Simulation summary

Q: What does PBE+D3(BJ) give for TiSn3S7Se [#156] (-0.8% axial strain in the [1-100] direction)?
A: The cell parameter a is 3.598 Å, the c-axis length is 23.39 Å, the density is 4.459 g/cc, the mean NN distance is 2.536 Å, the smallest first-neighbour distance of sulfur is 2.422 Å and the maximum first-shell bond length around sulfur is 2.570 Å.

Task: estimate the DFT (PBEsol) result for Zr2CoNiIn [#65] (biaxially strained by +1.5% in the (001) plane).
Answer: cell parameter a 10.22 Å, b 10.31 Å, c-axis length 3.189 Å, density 8.199 g/cc, mean NN distance 2.651 Å and smallest first-neighbour distance of zirconium 2.593 Å

Q: What does DFT (PBE) give for ordered AlP0.75As0.25 [#160] (-1% axial strain in the [1-100] direction)?
A: The cell parameter a is 3.906 Å, the c-axis length is 38.60 Å, the density is 2.676 g/cc, the mean NN distance is 2.391 Å, the smallest first-neighbour distance of phosphorus is 2.383 Å and the maximum first-shell bond length around phosphorus is 2.397 Å.

Q: What does DFT (PBE) give for ordered WGe0.25Si1.75 [#6] (biaxially strained by -0.8% in the (001) plane)?
A: The cell parameter a is 4.537 Å, the b is 4.553 Å, the c-axis length is 7.966 Å, the density is 10.13 g/cc, the mean NN distance is 2.602 Å and the smallest first-neighbour distance of germanium is 2.635 Å.

Q: What does DFT (r2SCAN) give for InGaSe3 [#194]?
A: The cell parameter a is 4.187 Å, the c-axis length is 16.40 Å, the density is 5.622 g/cc and the mean NN distance is 2.596 Å.

Q: What does PBE+D3(BJ) give for Bi2Se3 [#62] (biaxially strained by -1.6% in the (010) plane)?
A: The cell parameter a is 11.47 Å, the b is 4.170 Å, the c-axis length is 11.25 Å, the density is 8.085 g/cc, the mean NN distance is 2.817 Å and the smallest first-neighbour distance of selenium is 2.765 Å.
Experimentally, Bi2Se3 (Pnma) has a = 11.83, b = 4.09, c = 11.62 Å (diffraction, on the paper's own axes). Experimentally, unstrained Bi2Se3 (R-3m) has a density of 7.7 g/cm³ (293 K).

Q: What does DFT (PBE) give for gray tin (Sn)?
A: The cell parameter a is 6.654 Å, the density is 5.352 g/cc, the mean NN distance is 2.881 Å and the minimum Sn–neighbor distance d_min is 2.881 Å.
Experimentally, it has a = 6.489 Å (alpha) and a density of 5.76 g/cm³ (grey, 298 K).

Task: estimate the DFT (r2SCAN) result for ZrCo6Ge3Si3 [P-6m2] (+1.6% biaxial strain in the (0001) plane).
Answer: cell parameter a 5.023 Å, c-axis length 7.536 Å, density 7.532 g/cc, mean NN distance 2.374 Å, smallest first-neighbour distance of germanium 2.353 Å and maximum first-shell bond length around germanium 2.417 Å